Q: What does diffusion Monte Carlo on cohesion (with LDA's fixed nodes, against r2SCAN+rVV10) give for Cs$_{3}$As$_{2}$Br$_{9}$ (space group P$\bar{3}$m1)?
A: The DMC correction to the cohesive energy is -0.12 eV per atom.

Task: estimate the r2SCAN result for LiCaAs (space group P63/mmc).
Answer: calculated density 3.27 g/cc, signed distance to the hull of all other phases (positive above) 26 meV atom⁻¹ and E$_{coh}$ per atom 3.38 eV per atom

Task: estimate the the free ion's multiplets result for KNaEuNbO$_{5}$ (space group P4/nmm).
Answer: effective magnetic moment of the free f ion at 300 K 3.1 μB

Q: What does r2SCAN give for Ac$_{2}$InSe$_{4}$I (space group Pbam)?
A: The average volume per atom is 30.0 Å^3/atom.

Task: estimate the HSE06 result for RbAgHgTe$_{2}$ (rubidium silver mercury telluride) (space group Pnma).
Answer: theoretical band-gap energy 0.62 eV

Q: What does r2SCAN+rVV10 give for YOsIrSi (space group F-43m)?
A: The modulus of rigidity (G) is 65 GPa and the Young's modulus E is 175 GPa.

Task: estimate the HSE06 result for BaPbF6 (space group R-3).
Answer: theoretical band-gap energy 5.34 eV

Task: estimate the r2SCAN result for K$_{3}$W$_{2}$Cl$_{9}$ (potassium tungsten chloride) (space group R3m).
Answer: average volume per atom 26.1 Å^3/atom
In the lab, K3W2Cl9 (P63/m) shows a volume of 25.86 Å³/atom (diffraction).

Task: estimate the r2SCAN result for Li$_{3}$Ni$_{2}$RuO$_{6}$ (lithium nickel ruthenium oxide) (space group C2/m).
Answer: average volume per atom 8.9 Å^3/atom

Task: estimate the r2SCAN result for WPN$_{3}$ (space group P$\bar{6}$2m).
Answer: heat of formation -0.40 eV per atom

Task: estimate the r2SCAN+U+rVV10 result for WCl$_{4}$ (tungsten chloride) (space group Ccc2).
Answer: heat of formation -1.01 eV per atom
As measured, WCl4 (C2/m) has a formation enthalpy of -443.1 kJ/mol (298 K).

Task: estimate the PBEsol, harmonic result for ThNI (space group P4/nmm) (element: N).
Answer: softest optical mode frequency at q = 0 in GGA-PBEsol (negative if unstable) 58 cm^-1, highest Γ-point phonon frequency without LO-TO splitting (PBEsol) 565 cm^-1, PBEsol-calculated frequency of the lowest-lying cell-doubling phonon (negative for an unstable mode) 13 cm^-1, largest imaginary phonon frequency from PBEsol (shown as negative, 0 if none) 0 cm^-1, upper edge of the PBEsol phonon spectrum 651 cm^-1 and ⟨ω$_{ph}$⟩ from PBEsol 223 cm^-1

Task: estimate the r2SCAN result for the Fe-Co-Rh compound FeCo$_{2}$Rh (space group Fm$\bar{3}$m).
Answer: heat of formation -0.07 eV per atom

Task: estimate the r2SCAN result for K$_{3}$ReN$_{3}$ (potassium rhenium nitride) (space group Cmcm).
Answer: calculated density 4.22 g/cc, E$_{coh}$ per atom 3.88 eV per atom and electronic density of states at the Fermi level N(E$_{F}$) 0.44 per eV per atom

Q: What does r2SCAN give for CsKTe (cesium potassium telluride) (space group Pbca)?
A: The theoretical band-gap energy is 2.60 eV.

Q: What does r2SCAN give for C14 CrBe$_{2}$ (spin-unpolarized)?
A: The modulus of rigidity (G) is 176 GPa and the Young's modulus E is 406 GPa.

Task: estimate the G₀W₀@r2SCAN result for CaBe2N2 (space group I4/mcm).
Answer: offset of the lowest direct bandgap above the fundamental bandgap in one-shot GW before excitonic corrections 0.02 eV

Task: estimate the diffusion Monte Carlo on cohesion (with LDA's fixed nodes) result for LiMgN (space group Pnma).
Answer: DMC atomization energy per atom 3.44 eV per atom

Q: What does HSE06 give for K$_{13}$Fe$_{4}$O$_{17}$ (potassium iron oxide) (space group P$\bar{1}$)?
A: The Heyd–Scuseria–Ernzerhof (HSE06) energy gap E$_{g}$ is 2.02 eV.

Task: estimate the r2SCAN result for TaV4P5 (space group P-6m2).
Answer: bulk modulus B 185 GPa

Task: estimate the PBE result for BaBe$_{2}$N$_{2}$ (barium beryllium nitride) (space group I4/mcm).
Answer: calculated density 4.48 g/cc, signed distance to the hull of all other phases (positive above) -105 meV atom⁻¹ and E$_{coh}$ per atom 4.95 eV per atom

Q: What does r2SCAN give for LaOs$_{2}$Al$_{2}$B (lanthanum osmium aluminum boride) (space group P4/mmm)?
A: The magnetic moment per atom is 0.00 Bohr magnetons per atom.

Task: estimate the HSE06 result for InAlCl4 (space group P21/c).
Answer: theoretical band-gap energy 4.84 eV

Q: What does AFQMC on cohesion (against r2SCAN) give for CsCl-type NaH?
A: The AFQMC correction to the cohesive energy is 0.04 eV per atom.